PBE run on Nb3V2N5 [R-3m], at a pressure of 4 GPa finished: cell volume per atom = 9.9 A^3/atom
CHGNet 0.3.0 (machine-learned potential) run on cinnabar-type CdTe, biaxially strained by +1.5% in the (10-10) plane finished: strain energy = 1.486 meV/atom, direction-averaged in-plane stress σip (positive for tension) = 0.501 GPa
PBEsol run on Li2AuCuCd4 [R3m] finished: cell volume per atom = 16.8 A^3/atom
PBE run on ZnAl2O4 spinel [Fd-3m], +1.5% biaxial strain in the (001) plane (remark: doubtful) finished: reciprocal of the direction-averaged inverse hole effective mass = 0.888 m0
PBEsol run on InBNP [R3m] finished: formation energy from the elements = -0.21 eV/atom
r2SCAN run on CoNi2Cu3Sn2 [Pm] finished: cell volume per atom = 13.1 A^3/atom
PBE+U+D3 run on CsCuO [Cmcm] finished: cell volume per atom = 26.5 A^3/atom [expt.: volume 25.60 Å³/atom (diffraction)]
rev-vdW-DF2 run on PtOSe [P3m1], lattice parameters set to PtOTe values finished: calculated energy band gap = 0.00 eV